crystal; symmetry; system; functional; remark; result; measured
ScInO3; P6_3cm, hexagonal; -; r²SCAN; -; largest principal value of the r2SCAN BTE lattice thermal conductivity tensor at room temperature 3.53 W m⁻¹ K⁻¹; -
Mg2InN; P63/mmc; -; phonons alone in r2SCAN, at 300 K; -; "conduction-electron mean free path at room temperature calculated with r2SCAN plus any correction for spin-orbit interaction 4.8 nm; r2SCAN electron-phonon resistivity at room temperature, SOC-corrected where applicable 41.71 μΩ-cm"; -
TcCo2In4; P4/mmm; (112) surface; r²SCAN; -; work function Φ 4.38 eV; -
Ta2BC; Cmcm; (101) surface; r²SCAN; -; work function Φ 3.98 eV; -
BaZn2Sn2; P4/nmm, tetragonal; -; r²SCAN; -; volume per atom 25.6 Å^3/atom; volume = 24.92 Å³/atom (diffraction)
Cu3VTe2Se2; Cmm2, orthorhombic; temperature: 300; HSE; -; "lattice thermal conductivity (LTC) along the highest-LTC direction, HSE06-BTE, 300 K 4.62 W m⁻¹ K⁻¹; average isotopically pure lattice thermal conductivity at room temperature (BTE, HSE06) 4.57 W m⁻¹ K⁻¹; fraction of the scattering of heat-carrying phonons arising from four-phonon (4ph) processes in an HSE06 Boltzmann transport calculation at room temperature 11.4 %; phonon mean free path at 50% cumulative lattice thermal conductivity at room temperature (BTE, HSE06) 75.2 nm; a-axis lattice thermal conductivity at room temperature (BTE, HSE06) 4.62 W m⁻¹ K⁻¹; b-axis lattice thermal conductivity at room temperature (HSE06, phonon BTE) 4.56 W m⁻¹ K⁻¹"; -
ZnSb2; I4_122, tetragonal; -; r2SCAN+rVV10; without scattering by electrons; "a-axis lattice thermal conductivity at room temperature (r2SCAN, phonon BTE) 1.96 W m⁻¹ K⁻¹; lattice thermal cond. κ_latt ∥ b (T = 300 K, r2SCAN, Boltzmann eq.) 1.96 W m⁻¹ K⁻¹; lattice thermal conductivity along the c axis at room temperature (BTE, r2SCAN) 2.71 W m⁻¹ K⁻¹; κ_L (avg., isotopically pure, 300 K, r2SCAN-BTE) 2.22 W m⁻¹ K⁻¹; largest principal value of the r2SCAN BTE lattice thermal conductivity tensor at room temperature 2.71 W m⁻¹ K⁻¹"; -
Ba2ZnO2I2; C2/m, monoclinic; -; HSEsol; -; "computed minimum direct energy gap 4.80 eV; density 5.54 g cm⁻³; E_compound − E_competing phases 31 meV per atom"; -
1T-NbSe2; -; -; r2SCAN+rVV10; -; volume per atom 22.0 Å^3/atom; NbSe2 (P-6m2): volume = 22.24 Å³/atom (diffraction)
Sr2YSbO6; P21/c; -; r²SCAN; -; computed Kane energy parameter of the lowest vertical band-to-band transition 0.00 eV; -
Ca3AlSb3; Pnma, orthorhombic; -; HSE; -; "computed minimum direct energy gap 0.76 eV; computed fundamental gap including spin–orbit effects 0.56 eV"; band gap = 0.65 eV
BiZr4Te3(0 0 1); Pmmn, orthorhombic; -; r²SCAN; -; work function Φ 3.85 eV; -
InSnBi; I4mm, tetragonal; -; r2SCAN+rVV10; -; volume per atom 27.9 Å^3/atom; -
rutile ZnF2; -; -; r²SCAN; -; largest principal value of the r2SCAN BTE lattice thermal conductivity tensor at room temperature 9.23 W m⁻¹ K⁻¹; -
Sc4TiN5; C2/m, monoclinic; -; GGA-PBEsol; -; resistivity of a square wire of width 8 nm at room temperature 35.9 μΩ-cm; -
CuMg2GaSe4; I-42m, tetragonal; -; r²SCAN; -; volume per atom 24.0 Å^3/atom; -
RbGdW2O8; C2/c; -; r2SCAN+U; -; enthalpy of formation -2.70 eV/atom; -
Ni3Sn; Pmmn; -; r²SCAN; -; total magnetic moment per atom 0.00 μ_B/atom; -
SrBi2Te4; R-3m, rhombohedral; -; Boltzmann equation in r2SCAN+rVV10; -; "Wigner coherence term as a fraction of the total lattice thermal conductivity at room temperature (r2SCAN, Boltzmann transport) 6.00 %; max-to-min anisotropy ratio of the phonon thermal conductivity at room temperature from r²SCAN BTE calculations 2.89; minimum over directions of the lattice thermal conductivity κ_l at room temperature from r2SCAN Boltzmann transport 0.81 W m⁻¹ K⁻¹; average phonon linewidth-to-frequency ratio at room temperature from the Boltzmann transport equation with r2SCAN 1.90 %; average κ_L at room temperature (BTE, r2SCAN) 1.84 W m⁻¹ K⁻¹"; -
Co5Pt; C2/m, monoclinic; -; r²SCAN; -; "modulus of rigidity 96 GPa; Young's modulus (Y) 249 GPa"; -
Zr4AuIn3; P4/mmm, tetragonal; -; r²SCAN; -; volume per atom 21.3 Å^3/atom; -
rhombohedral Lu6MoO12; R-3, rhombohedral; temperature: 900, bands: hse06, carriers: electrons, doping: 19; r2SCAN's bands fitted to HSE06's (with spin-orbit coupling); -; HSE06+SOC band gap of the bands used 3.60 eV; -
Sc12Co5Al; Immm; -; r²SCAN; -; "density 4.14 g cm⁻³; E_compound − E_competing phases 17 meV per atom; E_coh per atom 4.41 eV/atom; N(E_F) 0.74 per eV per atom"; -
PrNd6Se8; Fm-3m; -; r2SCAN+rVV10; 4f moments left out; total magnetic moment per atom 0.00 μ_B/atom; -